Calculated properties

| Crystal | Symmetry | Case | Method | Remark | Result | lab value |
|---|---|---|---|---|---|---|
| NbZrBaKO6 | F-43m, #216 | +1.6% biaxial strain parallel to (001), zero out-of-plane strain | GGA-PBEsol | - | average nearest-neighbor distance 2.200 Å; smallest first-neighbour distance of barium 2.916 Å; longest Ba–neighbour distance in the first coordination sphere 2.939 Å | - |
| Zr4AgCu | C2/m | - | LDA (VWN) | - | computed VBM–CBM gap 0.00 eV | - |
| chalcopyrite AgGaSe2 | I-42d | - | r2SCAN meta-GGA | - | atomic volume 24.9 A^3/atom | volume 24.26 Å³/atom (diffraction) |
| titanium orthosilicate | F-43m, #216 | - | r2SCAN meta-GGA | - | electron effective mass m* 3.88 mₑ | - |
| NbW | R-3m | - | RPBE | - | electronic DOS in a window of about ±0.2 eV centered on the Fermi energy 1.141 states/eV per atom | - |
| Rb2Cu2Cl3Br3 | Cm | - | CHGNet 0.3.0 (machine-learned potential) | - | atomic volume 28.0 A^3/atom | - |
| rock-salt magnesium sulfide | - | - | GW (G₀W₀@PBE) | - | computed direct band gap 5.258 eV | - |
| Nb2ZrBa3O9 | P4/mmm, #123 | - | MACE-MPA-0 (machine-learned potential) | - | atomic volume 14.7 A^3/atom | - |
| rock-salt SnTe | Fm-3m | -3% biaxial strain in the (001) plane | SevenNet-0 (machine-learned potential) | - | atomic volume 31.1 A^3/atom | unstrained SnTe (Fm-3m): volume 31.11 Å³/atom (diffraction) |
| SiGe | Pmma | +1.2% uniaxial strain along [001] | GGA-PBE | - | atomic volume 22.1 A^3/atom | - |
| ZrSeTe | - | 2D sheet, biaxial strain ε∥ = -3% | vdW-DF-cx | - | electronic DOS in a window of about ±0.2 eV centered on the Fermi energy 0.320 states/eV per atom; total energy per atom referenced to zero strain 15.27 meV/atom; mean in-plane 2D stress (positive = tensile) -1.899 N/m | - |
| In3GaSb4 | R3m | +2.25% uniaxial strain along [0001] | GGA-PBE | - | computed VBM–CBM gap 0.00 eV | - |
| TiHfSr2O6 | I4/m, #87 | biaxially strained by +1.5% in the (001) plane | GGA-PBE | - | total energy per atom referenced to zero strain 4.782 meV/atom; direction-averaged in-plane stress σip (positive for tension) 4.139 GPa | - |
| TaSiC2 | P3m1, #156 | +2.25% biaxial strain parallel to (0001), zero out-of-plane strain | GGA-PBEsol | - | electronic DOS in a window of about ±0.2 eV centered on the Fermi energy 0.205 states/eV per atom | - |
| Ag2Cl3 | R-3c | - | GGA-PBE | - | crystal density 4.533 g/cm3; average nearest-neighbor distance 2.654 Å; lattice constant a 6.680 Å; length of lattice vector c 18.32 Å; average nearest-neighbor distance at the 4-coordinate Cl site 2.685 Å | - |
| ordered Sb2Se1.5Te1.5 | Pmn2_1, #31 | biaxially strained by -1% in the (010) plane | PBE+D3(BJ) | - | total energy per atom referenced to zero strain 1.398 meV/atom; direction-averaged in-plane stress σip (positive for tension) -0.761 GPa | - |
| ordered In0.5Sc0.5N | P3m1, #156 | - | rev-vdW-DF2 | doubtful | hole effective mass (harmonic mean over directions) 0.538 mₑ | - |
| cadmium chloride | P-4m2, #115 | - | DFT-LDA | doubtful: it relaxed to a cell whose proportions differ from the given one's by over 8% | structural energy difference relative to the R-3m form 162.1 meV/atom | - |
| Mn2TlS2 | I4/mmm | - | GGA-PBEsol | - | computed VBM–CBM gap 0.00 eV | - |
| rock-salt titanium nitride | - | biaxially strained by +3% in the (001) plane | MEAM (force field) | - | atomic volume 10.0 A^3/atom | unstrained TiN (Fm-3m): volume 9.49 Å³/atom (diffraction) |
| BaSrBiCl | P4/mmm | - | GGA-PBEsol | - | G_VRH 15.99 GPa; VRH Young's modulus 40.49 GPa; C11 48.45 GPa; C12 28.79 GPa; C13 6.09 GPa; C33 80.71 GPa | - |
| PrOCl | P4/nmm | +3% biaxial strain in the (001) plane | SevenNet-0 (machine-learned potential) | - | atomic volume 19.9 A^3/atom | unstrained PrOCl (P4/nmm): volume 18.63 Å³/atom (diffraction) |
| Zn3Ag3Ge2 | Pmm2, #25 | - | PBE+D3 | - | electronic DOS in a window of about ±0.2 eV centered on the Fermi energy 0.323 states/eV per atom | - |
| LiBiHfTiO6 | F-43m | - | r2SCAN meta-GGA | - | lattice constant a 7.917 Å; crystal density 7.206 g/cm3; average nearest-neighbor distance 2.113 Å; smallest first-neighbour distance of hafnium 2.029 Å; longest Hf–neighbour distance in the first coordination sphere 2.029 Å | - |
| RuZrC | P-62m, #189 | - | GGA-PBE | - | lowest Γ-point phonon frequency excluding acoustic modes (imaginary reported as negative) 127.5 1/cm | - |
| Bi3Tl2Pt4Cl3 | - | 2D sheet | RPBE | doubtful | electron affinity χ 3.50 eV | - |
| berthierite (FeSb2S4) | - | biaxially strained by +2.4% in the (001) plane | PBE0 | - | computed direct band gap 2.568 eV | - |
| defect chalcopyrite mercury gallium selenide | - | - | GLLB-SC | - | hole effective mass (harmonic mean over directions) 0.301 mₑ | - |
| Si5C3Ge2 | R3m, #160 | shear strain of +1.12% between the [0001] and [1-100] directions | PW91 | - | electronic DOS in a window of about ±0.2 eV centered on the Fermi energy 0.228 states/eV per atom | - |
| MnPdFe2 | P3m1, #156 | +2% biaxial strain parallel to (0001), zero out-of-plane strain | r2SCAN meta-GGA | not the ground state | electronic DOS in a window of about ±0.2 eV centered on the Fermi energy 0.811 states/eV per atom; Fermi velocity averaged over the Fermi surface 2.981 10⁵ m/s; spin polarisation near the Fermi level -64.24 %; maximum local spin moment 3.461 Bohr magnetons | - |
| h-boron nitride | P6_3/mmc, #194 | -2.4% uniaxial strain parallel to [11-20] | rev-vdW-DF2 | - | total energy per atom referenced to zero strain 14.17 meV/atom; σ_uniaxial (tensile > 0) -21.26 GPa | - |
| NaZnF3 | Pnma | +3% biaxial strain in the (001) plane, other dimensions held | GGA-PBE | - | computed direct band gap 3.713 eV | - |